r²SCAN predicts that trigonal CdHgSeTe [P3m1] ((0001) in-plane biaxial strain of -1%) has a lattice constant a of 4.460 Å, a length of lattice vector c of 7.422 Å, a density of 6.749 g/cc, a mean nearest-neighbour (NN) spacing of 2.701 Å, a shortest bond length from Hg to its first coordination sphere of 2.715 Å and a maximum distance from Hg to its first-shell neighbors of 2.831 Å.
GGA-PBEsol predicts that MoCu [R-3m] has a mean density of states in a window of roughly ±0.2 eV centred on E_F of 0.717 states/eV per atom, a Fermi-surface average of v_F of 5.829 10⁵ m/s, a second-order elastic constant C11 of 290.9 GPa, a second-order elastic constant C12 of 274.7 GPa, a second-order elastic constant C13 of 102.9 GPa and a second-order elastic constant C33 of 374.3 GPa.
r²SCAN gives tetragonal Si4C3Ge [P-4m2] an average volume per atom of 12.4 Å³/atom.
GGA-PBEsol gives rhombohedral BiAlO3 [R3m] (+3% (0001) biaxial strain, out-of-plane dimension fixed) a calculated energy gap of 2.52 eV.
rSCAN gives orthorhombic TiSi [Cmmm] (+1% strain applied along the [100] axis) a mean density of states in a window of roughly ±0.2 eV centred on E_F of 0.513 states/eV per atom.
MACE-MPA-0+D3(BJ) (machine-learned potential) gives cubic BaSrTi2O6 [Fm-3m] an average volume per atom of 12.5 Å³/atom.
MACE-MPA-0 (machine-learned potential) gives orthorhombic VSe [Cmcm] (under 2 GPa) (remark: doubtful: it relaxed to a cell whose proportions differ from the given one's by over 8%) an average volume per atom of 17.5 Å³/atom. Experiment gives VSe (P63/mmc) at ambient pressure a volume of 16.59 Å³/atom (diffraction).
r²SCAN gives monoclinic GeBiSbTe4 [C2/m] ((001) in-plane biaxial strain of -2.4%) (remark: doubtful: the average over energy may be far from the value at the Fermi level itself, and can even change the other way) a mean density of states in a window of roughly ±0.4 eV centred on E_F of 0.420 states/eV per atom.
LDA predicts that rock-salt TaC has a mean density of states in a window of roughly ±0.2 eV centred on E_F of 0.308 states/eV per atom and a Fermi-surface average of v_F of 9.687 10⁵ m/s.
AM05 predicts that huanzalaite (MgWO4) has an average volume per atom of 11.1 Å³/atom. In experiments on it, the volume is 11.00 Å³/atom (diffraction).
GGA-PBEsol predicts that monoclinic CSiO4 [P21] (remark: without LO-TO splitting) has a top zone-centre optical mode of 1221 cm^-1.
GGA-PBE predicts that monoclinic InGaAlN3 [Cm] (+2% strain applied along the [100] axis) has a lattice constant a of 12.35 Å, a cell parameter along the b axis of 3.282 Å, a length of lattice vector c of 7.867 Å, a density of 5.472 g/cc, a mean nearest-neighbour (NN) spacing of 1.976 Å and a shortest bond length from Ga to its first coordination sphere of 1.968 Å.
WC gives orthorhombic InNa3Se2 [Pmmm] a calculated energy gap of 0.00 eV.
SevenNet-l3i5+D3(BJ) (machine-learned potential) gives monoclinic MgCdZn4O6 [Cm] (-0.8% strain applied along the [010] axis) an average volume per atom of 12.7 Å³/atom.
PET-MAD-S 1.6 (machine-learned potential) gives ZrTiSi2 [Pmn21] (-3% uniaxial strain along [001], other dimensions held) a strain energy per atom of 13.74 meV atom⁻¹ and a uniaxial stress (+ tensile, − compressive) of -9.224 GPa.
r²SCAN predicts that TiGe [F-43m] has a calculated lowest direct bandgap of 0.476 eV.